r2SCAN+D3(BJ)-ATM gives In3Ga [Pm-3m] a volume per atom of 24 A^3/atom.
HSE06+D3(BJ) gives Al2HfN2 [C2/m] a volume per atom of 11 A^3/atom.
PET-OMAD-S (machine-learned potential) gives Ba2Rh2Si3Ge3 [C2] (under uniaxial strain of -0.75% in the [001] direction) a volume per atom of 20 A^3/atom.
LDA gives Sc3BPb [Pm-3m] a volume per atom of 19 A^3/atom. Experimentally, it has a volume of 19.75 Å³/atom (diffraction).
optB88-vdW gives BaO3 [Aea2] (pressure: 7.5 GPa) a volume per atom of 15 A^3/atom.
r2SCAN+rVV10 gives ZnNb2B6 [P6/mmm] a volume per atom of 9 A^3/atom.
r2SCAN predicts that Mn3RuSn8 [P422] has a volume per atom of 21 A^3/atom.
r2SCAN+D4+SOC predicts that Cd3Hg3Se5Te [P3m1] (-1.5% biaxial strain in the (10-10) plane) has a volume per atom of 29 A^3/atom.
BEEF-vdW predicts that Zr2InN [P6_3/mmc] (under uniaxial strain of -0.75% in the [0001] direction) has a volume per atom of 18 A^3/atom.
PBEsol gives B2 NiMn [Pm-3m] (under uniaxial strain of +3% in the [111] direction) a volume per atom of 12 A^3/atom. Experimentally, unstrained NiMn (Pm-3m) has a volume of 13.23 Å³/atom (diffraction).
SG4 gives BaMg2Cu2 [I4/mmm] (under uniaxial strain of +0.75% in the [001] direction) a volume per atom of 23 A^3/atom.
HSE12s gives Ti5MoAl2C4 [P3m1] a volume per atom of 12 A^3/atom.
r2SCAN predicts that SrMg2TeO6 [R-3] (pressure: 2.5 GPa) has a volume per atom of 12 A^3/atom.
PBEsol predicts that PdAgZn2 [Fm-3m] has a volume per atom of 14 A^3/atom.
HSE06 predicts that Y2Pt2Ag [Immm] has a volume per atom of 21 A^3/atom.
HSE06 gives C49 zirconium disilicide (under uniaxial strain of -1.5% in the [100] direction) a volume per atom of 16 A^3/atom. As measured, unstrained ZrSi2 (Cmcm) has a volume of 16.71 Å³/atom (diffraction).